magnesium metagermanate ilmenite, Mo incorporated on the Mg sublattice, substitution level 1/8 | hybrid DFT (HSE06) | theoretical widest band gap in the vicinity of the Fermi level: 3.957 eV | theoretical gap between the highest occupied and lowest unoccupied levels: 0.198 eV | total spin moment per cell: 2 μB | highest spin magnetic moment among all atomic sites: 1.673 μB; vs experiment: undoped MgGeO3 (Pbca): optical gap = 5.68 eV (polycrystal, 295 K, diffuse reflectance)
ScIn2Al2N5 (Cm), neutral Sc-on-Al antisite (site 2 of 2), 30-atom cell | hybrid DFT (HSE06) | theoretical widest band gap in the vicinity of the Fermi level: 3.115 eV | theoretical gap between the highest occupied and lowest unoccupied levels: 3.115 eV